Calculated properties

cesium auride (space group Pm-3m), under biaxial strain of -1% in the (001) plane
functional: DFT (PBEsol)
density: 7.748 g/cm³
mean distance to the nearest neighbour: 3.581 Å
shortest distance from Cs to its first shell of neighbours: 3.581 Å
longest distance from Cs to its first shell of neighbours: 3.581 Å
strain normal to the (001) plane: 1.081 %
experiment: unstrained CsAu (CsCl type, Pm-3m): density = 7.065 g/cm³

Pd<sub>4</sub>CaSrP<sub>4</sub> (space group Cmmm)
functional: DFT (PBEsol)
density: 6.716 g/cm³
mean distance to the nearest neighbour: 2.492 Å
lattice constant a: 5.892 Å
lattice constant b: 9.641 Å
lattice constant c: 5.896 Å
mean distance from Sr to its 16 nearest neighbours: 3.171 Å

rocksalt hafnium nitride (space group Fm-3m)
functional: DFT (PBEsol)
density: 14.06 g/cm³
mean distance to the nearest neighbour: 2.248 Å
lattice constant a: 4.497 Å
mean distance from the N site to its 6 nearest neighbours: 2.248 Å
experiment: density = 13.8 g/cm³ (cubic, 298 K), a = 4.52 Å (experimental value quoted from Structure Reports)

vanadium diphosphide (space group P6/mmm)
functional: DFT (PBEsol)
density: 4.969 g/cm³
mean distance to the nearest neighbour: 2.440 Å
lattice constant a: 4.222 Å
lattice constant c: 2.444 Å
mean distance from the P site to its 3 nearest neighbours: 2.438 Å
experiment: VP2 (C2/m): density = 4.557 g/cm³ (X-ray)

GaInCu<sub>2</sub>O<sub>4</sub> (space group R-3m)
functional: DFT (PBEsol)
density: 6.338 g/cm³
mean distance to the nearest neighbour: 1.899 Å
lattice constant a: 3.137 Å
lattice constant c: 34.63 Å
mean distance from the Ga site to its 6 nearest neighbours: 2.047 Å

sodium beryllate (space group I4/mmm)
functional: DFT (PBEsol)
density: 2.240 g/cm³
mean distance to the nearest neighbour: 1.802 Å
lattice constant a: 3.376 Å
lattice constant c: 11.32 Å
mean distance from the Be site to its 2 nearest neighbours: 1.440 Å

InB2N3 (space group P3m1)
functional: DFT (PBEsol)
density: 5.684 g/cm³
mean distance to the nearest neighbour: 1.616 Å
lattice constant a: 2.862 Å
lattice constant c: 7.349 Å
mean distance from the B site to its 4 nearest neighbours: 1.672 Å

LiISe3 (space group P63)
functional: DFT (PBEsol)
density: 3.165 g/cm³
mean distance to the nearest neighbour: 2.619 Å
lattice constant a: 7.147 Å
lattice constant c: 8.794 Å
mean distance from the Se site to its 3 nearest neighbours: 2.538 Å

L10 ZnPd (space group P4/mmm)
functional: DFT (PBEsol)
density: 10.41 g/cm³
mean distance to the nearest neighbour: 2.625 Å
lattice constant a: 2.867 Å
lattice constant c: 3.335 Å
mean distance from the Pd site to its 12 nearest neighbours: 2.705 Å
experiment: a = 2.899, c = 3.346 Å (diffraction)

In2NSb (space group P-4m2)
functional: r2SCAN meta-GGA
density: 6.319 g/cm³
mean distance to the nearest neighbour: 2.393 Å
lattice constant a: 3.972 Å
lattice constant c: 6.087 Å
mean distance from the Sb site to its 4 nearest neighbours: 2.797 Å

AlCuAg (space group P3m1)
functional: DFT (PBEsol)
density: 7.555 g/cm³
mean distance to the nearest neighbour: 2.593 Å
lattice constant a: 2.811 Å
lattice constant c: 6.371 Å
mean distance from the Ag site to its 12 nearest neighbours: 2.778 Å

Ti<sub>2</sub>CN (space group P-6m2)
functional: DFT (PBEsol)
density: 4.468 g/cm³
mean distance to the nearest neighbour: 2.033 Å
lattice constant a: 3.522 Å
lattice constant c: 4.212 Å
mean distance from the Ti site to its 4 nearest neighbours: 2.052 Å

ZnHgTe2 (space group P-4m2)
functional: DFT (PBEsol)
density: 6.957 g/cm³
mean distance to the nearest neighbour: 2.687 Å
mean distance from Zn to its 4 nearest neighbours: 2.647 Å
mean distance from Hg to its 4 nearest neighbours: 2.804 Å

CdCS<sub>3</sub> (space group R-3c)
functional: r2SCAN meta-GGA
density: 3.626 g/cm³
mean distance to the nearest neighbour: 1.904 Å
lattice constant a: 6.027 Å
lattice constant c: 19.27 Å
mean distance from the S site to its first shell of neighbours: 1.704 Å

tiemannite (mercury selenide)
functional: DFT (PBEsol)
density: 7.999 g/cm³
mean distance to the nearest neighbour: 2.661 Å
lattice constant a: 6.146 Å
mean distance from the Hg site to its 4 nearest neighbours: 2.661 Å
experiment: density = 8.25 g/cm³ (300 K), a = 6.07 Å (zinc blende, 300 K)

ZnNaAs (space group P4/nmm)
functional: DFT (PBEsol)
density: 4.529 g/cm³
mean distance to the nearest neighbour: 2.727 Å
lattice constant a: 4.120 Å
lattice constant c: 7.055 Å
mean distance from the Zn site to its 4 nearest neighbours: 2.569 Å
experiment: a = 4.176, c = 7.088 Å (C38)

Al<sub>6</sub>Cu (space group R-3)
functional: DFT (PBEsol)
density: 3.477 g/cm³
mean distance to the nearest neighbour: 2.720 Å
lattice constant a: 7.420 Å
lattice constant c: 6.774 Å
mean distance from the Cu site to its 12 nearest neighbours: 2.776 Å

rock-salt NaCl (space group Fm-3m)
functional: DFT (PBEsol)
density: 2.216 g/cm³
mean distance to the nearest neighbour: 2.798 Å
lattice constant a: 5.595 Å
mean distance from the Na site to its 6 nearest neighbours: 2.798 Å
experiment: density = 2.2 g/cm³ (rock salt, 290 K), a = 5.64 Å (cubic)

cadmium telluride, under biaxial strain of -2% in the (001) plane
functional: DFT (PBEsol)
density: 5.908 g/cm³
mean distance to the nearest neighbour: 2.799 Å
shortest distance from Te to its first shell of neighbours: 2.799 Å
longest distance from Te to its first shell of neighbours: 2.799 Å
strain normal to the (001) plane: 2.667 %
experiment: unstrained CdTe (cubic, F-43m): density = 5.87 g/cm³ (300 K)

B4 magnesium sulfide
functional: DFT (PBEsol)
density: 2.078 g/cm³
mean distance to the nearest neighbour: 2.445 Å
lattice constant a: 4.026 Å
lattice constant c: 6.418 Å
mean distance from the S site to its 4 nearest neighbours: 2.447 Å
experiment: MgS (cubic, Fm-3m): density = 2.68 g/cm³ (298 K)

Nb<sub>2</sub>TaTiC<sub>4</sub> (space group P4/mmm)
functional: DFT (PBEsol)
density: 8.935 g/cm³
mean distance to the nearest neighbour: 2.207 Å
lattice constant a: 4.413 Å
lattice constant c: 4.415 Å
mean distance from the Ti site to its 6 nearest neighbours: 2.207 Å

B2 PdCa
functional: DFT (PBEsol)
density: 5.830 g/cm³
mean distance to the nearest neighbour: 3.004 Å
lattice constant a: 3.468 Å
mean distance from the Ca site to its 8 nearest neighbours: 3.004 Å
experiment: a = 3.518 Å (cP2)

Ge3Sn (space group P-4m2)
functional: DFT (PBEsol)
density: 5.445 g/cm³
mean distance to the nearest neighbour: 2.526 Å
lattice constant a: 4.165 Å
lattice constant c: 5.917 Å
mean distance from the Sn site to its 4 nearest neighbours: 2.617 Å

cobalt monoboride (space group Pm-3m)
functional: DFT (PBEsol)
density: 7.808 g/cm³
mean distance to the nearest neighbour: 2.128 Å
lattice constant a: 2.457 Å
mean distance from the B site to its 8 nearest neighbours: 2.128 Å
experiment: CoB (Pnma): density = 7.25 g/cm³ (291 K)

Ga2InP3 (space group I-4m2)
functional: DFT (PBEsol)
density: 4.416 g/cm³
mean distance to the nearest neighbour: 2.394 Å
lattice constant a: 3.937 Å
lattice constant c: 16.84 Å
mean distance from the In site to its 4 nearest neighbours: 2.513 Å

B2 TiRu (space group Pm-3m)
functional: DFT (PBEsol)
density: 8.752 g/cm³
mean distance to the nearest neighbour: 2.638 Å
lattice constant a: 3.046 Å
mean distance from the Ti site to its 8 nearest neighbours: 2.638 Å
experiment: a = 3.06 Å (CsCl type)

NiCuWTi (space group F-43m)
functional: DFT (PBEsol)
density: 10.99 g/cm³
mean distance to the nearest neighbour: 2.590 Å
lattice constant a: 5.980 Å
mean distance from the Cu site to its 8 nearest neighbours: 2.590 Å

ordered K<sub>1.25</sub>Na<sub>0.75</sub>O (space group P-43m)
functional: DFT (PBEsol)
density: 2.407 g/cm³
mean distance to the nearest neighbour: 2.622 Å
lattice constant a: 6.097 Å
mean distance from Na to its 4 nearest neighbours: 2.622 Å
mean distance from K to its 4 nearest neighbours: 2.651 Å

Mg<sub>2</sub>BaSb<sub>2</sub> (space group P-3m1)
functional: DFT (PBEsol)
density: 4.507 g/cm³
mean distance to the nearest neighbour: 3.008 Å
lattice constant a: 4.762 Å
lattice constant c: 8.058 Å
mean distance from the Sb site to its 4 nearest neighbours: 2.893 Å
experiment: density = 4.47 g/cm³ (Al2CaSi2 type, X-ray density), a = 4.768, c = 8.129 Å (polycrystal, powder X-ray diffraction)

hafnium silicon selenide (space group P4/nmm)
functional: DFT (PBEsol)
density: 8.996 g/cm³
mean distance to the nearest neighbour: 2.661 Å
lattice constant a: 3.578 Å
lattice constant c: 8.236 Å
mean distance from the Se site to its 5 nearest neighbours: 2.782 Å
experiment: density = 8.65 g/cm³ (tetragonal, X-ray density), a = 3.63, c = 8.32 Å

LiIS<sub>3</sub> (space group P6<sub>3</sub>)
functional: DFT (PBEsol)
density: 2.292 g/cm³
mean distance to the nearest neighbour: 2.394 Å
lattice constant a: 6.702 Å
lattice constant c: 8.568 Å
mean distance from the S site to its 3 nearest neighbours: 2.280 Å

BN (space group F-43m), -2% biaxial strain in the (110) plane
functional: DFT (PBEsol)
density: 3.637 g/cm³
mean distance to the nearest neighbour: 1.533 Å
shortest distance from B to its first shell of neighbours: 1.533 Å
longest distance from B to its first shell of neighbours: 1.555 Å
strain normal to the (110) plane: 0.500 %
experiment: unstrained BN (zincblende, F-43m): density = 3.45 g/cm³ (experimental, not X-ray)